Calculated properties

At the SOGGA11 level, Ca6SnSiO2 in P4/mmm (+2.4% biaxial strain in the (110) plane) shows a calculated bandgap of 0.26 eV.

At the AM05 level, IrNiSr in Imma shows a calculated bandgap of 0.00 eV.

According to DFT (LDA), CaNO2V in I4/mcm (lattice fixed to that of CaTaNO2) has a calculated bandgap of 0.00 eV.

At the N12-SX level, SnPSe in Pnna (-1% biaxial strain in the (001) plane) shows a calculated bandgap of 2.05 eV.

According to rVV10, Pd5Pt in P-62m has a calculated bandgap of 0.00 eV.

At the hybrid DFT (HSE06) level, Al2Co8MoNb in P3m1 shows a calculated bandgap of 0.00 eV.

According to GW (G₀W₀@r2SCAN), HfZr2TiO8 in C222 (+1.5% biaxial strain in the (010) plane) has a calculated bandgap of 4.73 eV.

At the hybrid DFT (HSE06) level, BaIn4IrRh2 in R-3m ((11-20) in-plane biaxial strain of +1.5%) shows a calculated bandgap of 0.00 eV.

At the hybrid DFT (HSE06) level, RhTi2V3 in R-3m shows a calculated bandgap of 0.00 eV.

At the hybrid DFT (HSE06) level, Se5Sn4Zn in R-3m shows a calculated bandgap of 0.00 eV.

According to DD-RSH-CAM, LaMg2O6Ta in R-3 (under uniaxial strain of +3% in the [11-20] direction) has a calculated bandgap of 6.86 eV.

When unstrained CuInTe2 (I-42d) is measured, the band gap is 0.95 eV. At the DFT (r2SCAN) level, chalcopyrite copper indium telluride ((001) in-plane biaxial strain of +2%) shows a calculated bandgap of 0.32 eV.

According to GW (G₀W₀@r2SCAN), S4Se4SiSn3 in P2/m (lattice fixed to that of Sn3GeS4Se4) has a calculated bandgap of 1.58 eV.

According to hybrid DFT (HSE06), WSiSe in P4/nmm has a calculated bandgap of 0.00 eV.

When BiSiTe3 (R-3) is measured, the band gap is 0.25 eV (infrared absorption edge). According to DFT (LDA), BiSiTe3 in P2_1/m has a calculated bandgap of 0.00 eV.

At the hybrid DFT (HSE06) level, Co2Ir in I4/mcm shows a calculated bandgap of 0.00 eV.

According to hybrid DFT (HSE06), Na3InCl6 in R3 (at 4 GPa) has a calculated bandgap of 5.43 eV.

According to DFT-PBEsol, CsFe2Bi2 in I4/mmm has a calculated bandgap of 0.00 eV.

According to HSE12s, Al5Cu2Ni2Rh in P4mm ((001) in-plane biaxial strain of +1%) has a calculated bandgap of 0.00 eV.

According to r2SCANh, C3H9ClSn in P2_1/m has a calculated bandgap of 5.91 eV.

According to HSEsol, Sr2AgO2I in R-3m has a calculated bandgap of 3.68 eV.

According to DFT-PBEsol, CdCl6CsIn in P312 (lattice fixed to that of CsGaCdCl6) has a calculated bandgap of 3.74 eV.

Measurements on SnSe (orthorhombic GeS type, Pnma) at ambient pressure find a band gap of 0.9 eV. At the DFT-PBEsol level, SnSe in I4/m (at 3 GPa) shows a calculated bandgap of 0.00 eV.

According to hybrid DFT (HSE06), BiIn4P2Sb in Pmm2 has a calculated bandgap of 0.00 eV.

Experiment gives unstrained MgSe (zinc blende, F-43m) a band gap of 4.05 eV (300 K). At the DFT-PBEsol level, wurtzite magnesium selenide in P6_3mc (-2.25% strain along [11-20], no Poisson relaxation) shows a calculated bandgap of 2.64 eV.

According to hybrid DFT (HSE06), GdO4Y in Cm (lattice fixed to that of LuYO4) has a calculated bandgap of 5.75 eV.

According to hybrid DFT (HSE06), Ga5InP2Sb4 in P3m1 (+1.5% (0001) biaxial strain, out-of-plane dimension fixed) has a calculated bandgap of 0.00 eV.

According to DFT (LDA), tetragonal CHN in I4mm (at 1.5 GPa) has a calculated bandgap of 5.59 eV.

According to hybrid DFT (HSE06), PdRuSc2 in Fm-3m has a calculated bandgap of 0.00 eV.

According to hybrid DFT (HSE06), TaV5 in P-3m1 has a calculated bandgap of 0.00 eV.

According to BLYP, TaGe in Cmmm has a calculated bandgap of 0.00 eV.

At the HISS level, ReS6Se2Ta3 in Imm2 (+3% (010) biaxial strain, out-of-plane dimension fixed) shows a calculated bandgap of 0.00 eV.